With MACE-MPA-0 (machine-learned potential), we obtain for the (100) Ni2Cu5 surface (space group No. 12) (7.9 Å slab) a surface energy σ of 1.82 J m⁻².
With r2SCAN+D3(BJ), we obtain for a nanosheet of CdCl2 (space group No. 166) (number of layers: 1) a ΔE_f of -1.33 eV per atom.
Calculations on a neutral Nb self-interstitial in γ-Nb5Si3 (32-atom simulation cell) with DFT-PBE yield a maximum host-atom displacement of 0.506 Å.
Calculations on the (110) CdSiBi2 surface (space group No. 122) (11.5 Å slab) with HSEsol yield a calculated energy band gap of 0.50 eV.
Measurements on GaSe (P63mc) find a band gap of 3.0 eV (film, 2 layers, 77 K, scanning tunnelling spectroscopy). Calculations on a nanosheet of δ-GaSe (thickness of 2 layers) with PBE+D4 yield a calculated E_g (direct) of 1.517 eV.
Calculations on the (001) surface of IrO2 (space group P42/mnm) (4.7 Å film) with DFT (LDA) yield a surface energy σ of 3.43 J m⁻².
In experiments on Sc (P63/mmc), the work function is 3.6 eV. With rSCAN, we obtain for the (0001) hcp Sc surface (space group No. 194) (10.2 Å slab) a vacuum work function of 3.80 eV.
Calculations on substitutional In on the Cu site in Sn3CuO4 (space group No. 99) (1/4 substitution) with DFT (LDA) (remark: doubtful: it includes the strain energy of another functional's geometry) yield a substitution energy E_sub of -1.31 eV.
Calculations on the (001) rocksalt YSb surface (15.3 Å slab) with DFT-PBE (remark: doubtful: it includes the strain energy of another functional's geometry) yield a surface energy σ of 0.56 J m⁻².
Calculations on the (001) surface of CoFe (space group Imma) (4.0 Å film) with DFT-PBEsol yield a surface energy σ of 2.55 J m⁻².
Calculations on the (111) L12 MgAg3 surface (9.4 Å slab) with DFT-r2SCAN (remark: doubtful) yield a vacuum work function of 4.31 eV.
Calculations on InGa3Al2As2N4 (space group No. 8) with SevenNet-0 (machine-learned potential) yield a bulk modulus K of 80 GPa.